First-principles data

[PBE] ScAl2In3N6 in Cm (remark: doubtful: it includes the strain energy of another functional's geometry): ΔHf = -0.63 eV atom⁻¹
[r2SCAN] HfZr₃Sn₄Te₁₆, 2D slab (remark: doubtful: it includes the strain energy of another functional's geometry): ΔHf = -0.51 eV atom⁻¹
[PBE] rock-salt HfN: ΔHf = -1.75 eV atom⁻¹ [measured: formation enthalpy -374 kJ/mol, or -1.938 eV/atom (298 K)]
[MACE-MPA-0 (machine-learned potential)] Cu₄Al₃ in No. 166: ΔHf = -0.01 eV atom⁻¹
[optB88-vdW] ZrSeTe in No. 156, 2D slab, 1L nanosheet (remark: doubtful: it includes the strain energy of another functional's geometry): ΔHf = -1.06 eV atom⁻¹
[rev-vdW-DF2] W₂MoS₄Se₂ in No. 8, 2D slab, 1L nanosheet (remark: doubtful: it includes the strain energy of another functional's geometry): ΔHf = -0.82 eV atom⁻¹
[PBE] C40 NbSi2 in P6222 (remark: doubtful: it includes the strain energy of another functional's geometry): ΔHf = -0.56 eV atom⁻¹ [measured: formation enthalpy -138.2 kJ/mol]
[MACE-MPA-0 (machine-learned potential)] Mg₅ZnGaAl₃O₁₂ in No. 8: ΔHf = -2.62 eV atom⁻¹
[PBEsol] BeFeCoSi in No. 216: ΔHf = -0.58 eV atom⁻¹
[PBEsol+D3] ordered In₀.₅Ga₀.₅Sb in No. 156: ΔHf = -0.07 eV atom⁻¹
[r2SCAN] Y5In3O12 in P1: ΔHf = -3.07 eV atom⁻¹
[MACE-MPA-0 (machine-learned potential)] Fe5Ni in R-3m: ΔHf = 0.59 eV atom⁻¹
[PBEsol] alpha-cristobalite SiO2 in P43212: ΔHf = -2.87 eV atom⁻¹ [measured: formation enthalpy -909.5 kJ/mol (α-cristobalite, 298 K)]
[MACE-MPA-0 (machine-learned potential)] PdPtGeSi in Cm: ΔHf = -0.55 eV atom⁻¹
[PBEsol] Hf₃Zr₂TiN₆ in No. 10: ΔHf = -1.95 eV atom⁻¹
[MACE-MPA-0 (machine-learned potential)] AgCdSb₃ in No. 107 (remark: doubtful: it includes the strain energy of another functional's geometry): ΔHf = 0.14 eV atom⁻¹